Simulation summary

As measured, bulk CuCa2O3 (Immm) has a band gap of 1.7 eV (electron spectroscopy). With HSEsol, we obtain for a (100)-oriented surface of CuCa2O3 (space group Immm) (8.1 Å thick) a computed E_g of 0.0 eV.
With DFT-HSE06, we obtain for H2MnOCl2 (space group Pnma) a computed E_g of 4.9 eV.
Calculations on a (010)-oriented surface of Al5AgW2Ti (space group Fmm2) (20.2 Å thick) with SG4 yield a computed E_g of 0.0 eV.
Calculations on Al3In2As4Sb (space group Imm2) with DFT-HSE06 yield a computed E_g of 1.5 eV.
With HISS, we obtain for GaRhY (space group Pnma) a computed E_g of 0.0 eV.
With DFT-HSE06, we obtain for Sc2ZrNiCu2AlGa2 (space group Amm2) a computed E_g of 0.0 eV.
Calculations on Fe2NiGa (space group F-43m) with DFT-HSE06 yield a computed E_g of 0.0 eV.
Calculations on a 2D sheet of ordered Hf0.8Zr0.2S2 (space group C2/m) (1 layer thick) with HSE06+D3 yield a computed E_g of 2.1 eV.
With HSE06+D3(BJ), we obtain for La2MoSTe4 (space group Pm) a computed E_g of 0.0 eV.
Calculations on a (10-11)-oriented surface of Zn7Ta6 (space group R-3m) (4.3 Å thick) with HISS yield a computed E_g of 0.0 eV.
Calculations on a (010)-oriented surface of SnPb4S4Se (space group Cm) (4.2 Å thick) with HSE03 yield a computed E_g of 2.0 eV.
With HSE12, we obtain for a (110)-oriented surface of Cd2Ba (space group Imma) (11.0 Å thick) a computed E_g of 0.0 eV.
With DFT-HSE06, we obtain for Ba4C2N4Br2ICl (space group P1) a computed E_g of 4.9 eV.
Calculations on Al4P2BiAs (space group I-4) with B3PW91 yield a computed E_g of 2.0 eV.
With DFT-HSE06, we obtain for a (10-10)-oriented surface of Sn2Al3RuSc3 (space group P-62m) (6.0 Å thick) a computed E_g of 0.0 eV.
Calculations on a (11-20)-oriented surface of GaPt2Mg4Si (space group P-6m2) (10.8 Å thick) with DFT-HSE06 yield a computed E_g of 0.0 eV.